Within PET-OMAD, Reuss's bound at 300 K, on a structure that the potential relaxed and DFT didn't, V in Im-3m is found to have a bulk modulus of 159 GPa. When V (Im-3m) is measured, the bulk modulus is 156 GPa (polycrystal, 298 K).

Within r2SCANh, CdI2-type germanium(II) iodide is found to have a volume of 37.6 Å³ per atom. In experiments on GeI2 (P-6m2), the volume is 32.94 Å³/atom (diffraction).

Within optB86b-vdW, L12 ZrRh3 is found to have a volume of 15.2 Å³ per atom. When it is measured, the volume is 14.68 Å³/atom (diffraction).

Within r2SCAN, CdI2-type MgI2 in P-3m1 is found to have an energy required to separate the solid into free neutral atoms of 2.64 eV per atom. In experiments on MgI2 (P-3m1), the cohesive energy is 2.52 eV per atom (heats of formation).

MgCu2-type ZrV2 was studied in MS2, where its lattice parameter a equals 7.336 Å. Experiment gives it a = 7.439 Å (C15).

Fe3Al2Si3O12 in Ia-3d was studied in PBE0, where its volume equals 9.6 Å³ per atom. Measurements on it find a volume of 9.51 Å³/atom (diffraction).

Within HSE06, cubic rubidium tetrahydroborate in F-43m is found to have a G_iso of 7.65 GPa, an aggregate Young's modulus of 19.1 GPa, a Poisson coefficient ν in the isotropic approximation of 0.250, a C11 of 28.7 GPa, a C12 of 4.8 GPa and a C13 of 4.8 GPa.

Bi3O4Cl in C2/c was studied in PBEsol, where its formation energy equals -1.28 eV per atom.